Computed values

Formula	Space group	Theory	Result	observed
delafossite CuFeO2	R-3m	r2SCAN+rVV10	net magnetic moment 0.00 μB per atom	saturation moment per atom 1.25 μB (delafossite, rhombohedral, powder, in a saturating field, 8 K, pulsed-field magnetization)
BiCdO2Cl	Cmcm	DD-r2SCANH with spin-orbit coupling	excess of the least direct gap over the band gap by DD-r2SCANH 0.10 eV	-
Ba5Ga5Bi	P-6m2	DFT-r2SCAN	net magnetic moment 0.00 μB per atom	-
CsBSe3	Cc	DFT-HSE06	calculated band gap 2.63 eV	-
LiBeN	P21/c	DFT-r2SCAN	shear modulus 71 GPa; Young's modulus 171 GPa	-
NaBaFe2O6 (sodium barium iron oxide)	P4/mmm	DFT-r2SCAN	volume 11.2 Å³ per atom	-
PdTeI2	C2/m	the learned potential PET-MAD, at its own relaxed structure and not DFT's	volume, as a learned potential alone relaxes it 35.40 Å³ per atom; formation energy, as a learned potential alone relaxes it -0.271 eV per atom; energy above rivals, as a learned potential alone relaxes it 48 meV per atom	-
BiLu4O4I	P2/m	optB86b-vdW	calculated band gap 0.00 eV	-